r2SCAN predicts that FeCoNi4 in P21/m has a lattice constant a of 4.307 Å, a b-axis lattice constant of 4.933 Å, a cell parameter along the c axis of 6.073 Å, a mass density of 8.995 g/cc, a mean nearest-neighbor separation of 2.449 Å and a β (conventional cell) of 90.19 degrees.
r2SCAN predicts that the scandium gallium antimonide Sc₂GaSb in Cmcm, #63 (-2.4% uniaxial strain along [001]) has a lattice constant a of 4.200 Å, a b-axis lattice constant of 21.90 Å, a cell parameter along the c axis of 3.927 Å, a mass density of 5.174 g/cc, a mean nearest-neighbor separation of 2.790 Å and a maximum distance from Sc to its first-shell neighbors of 3.227 Å.
r2SCAN predicts that Cd6SnS3Se4 in Cm (-2% biaxial strain in the (001) plane) has a lattice constant a of 16.98 Å, a b-axis lattice constant of 3.916 Å, a cell parameter along the c axis of 9.904 Å, a mass density of 6.521 g/cc, a mean nearest-neighbor separation of 2.722 Å and a shortest Se–neighbor distance in the first coordination shell of 2.702 Å.
r2SCAN gives GeSb2S2Te2 in Imm2 a lattice constant a of 5.638 Å, a b-axis lattice constant of 6.023 Å, a cell parameter along the c axis of 11.85 Å, a mass density of 5.244 g/cc and a mean nearest-neighbor separation of 2.583 Å.
HSE06 predicts that CuGaSi₂O₆ in R3, #146 (+1% biaxial strain in the (0001) plane) has a lattice constant a of 4.792 Å, a cell parameter along the c axis of 13.57 Å, a mass density of 5.268 g/cc, a mean nearest-neighbor separation of 1.815 Å, a shortest Ga–neighbor distance in the first coordination shell of 1.942 Å and a maximum distance from Ga to its first-shell neighbors of 2.148 Å.
PBEsol predicts that Hg₂SiTe₄ in I4̄2m, #121 has a lattice constant a of 6.406 Å, a cell parameter along the c axis of 11.31 Å, a mass density of 6.727 g/cc and a mean nearest-neighbor separation of 2.614 Å.
In experiments on MoP2 (C2/m), c = 7.472 Å (X-ray diffraction, on the paper's own axes). r2SCAN predicts that MoP2 in C2/m (-2.4% uniaxial strain along [001]) has a lattice constant a of 8.489 Å, a b-axis lattice constant of 3.192 Å, a cell parameter along the c axis of 7.310 Å, a mass density of 6.027 g/cc, a mean nearest-neighbor separation of 2.383 Å and a shortest Mo–neighbor distance in the first coordination shell of 2.436 Å.
PBEsol gives intermetallic CoNi₅ in C2/m, #12 a lattice constant a of 4.241 Å, a b-axis lattice constant of 7.341 Å, a cell parameter along the c axis of 4.243 Å, a mass density of 9.402 g/cc, a mean nearest-neighbor separation of 2.441 Å and a β (conventional cell) of 109.6 degrees.
r²SCAN+D3(BJ) gives Nb5Te2 in I4/mmm (-1% biaxial strain in the (001) plane) a lattice constant a of 3.405 Å, a cell parameter along the c axis of 24.81 Å, a mass density of 8.307 g/cc, a mean nearest-neighbor separation of 2.853 Å, a shortest Te–neighbor distance in the first coordination shell of 2.839 Å and a maximum distance from Te to its first-shell neighbors of 3.405 Å.
As measured, C10HgMn2O10 (P-1) has a = 6.325 Å (single crystal, single-crystal X-ray diffraction, on the paper's own axes). r²SCAN+rVV10 gives C₁₀HgMn₂O₁₀ in P1̄, #2 a lattice constant a of 6.092 Å, a b-axis lattice constant of 6.114 Å, a cell parameter along the c axis of 9.247 Å, a mass density of 2.895 g/cc, a mean nearest-neighbor separation of 1.267 Å and a shortest O–neighbor distance in the first coordination shell of 1.144 Å.
r2SCAN predicts that CoIr3 in Pm-3m has a lattice constant a of 3.767 Å, a mass density of 19.74 g/cc, a mean nearest-neighbor separation of 2.664 Å, a shortest Ir–neighbor distance in the first coordination shell of 2.664 Å and a maximum distance from Ir to its first-shell neighbors of 2.664 Å.
r2SCAN gives In2Al5P4As3 in R3m a lattice constant a of 4.008 Å, a cell parameter along the c axis of 69.17 Å, a mass density of 3.692 g/cc and a mean nearest-neighbor separation of 2.433 Å.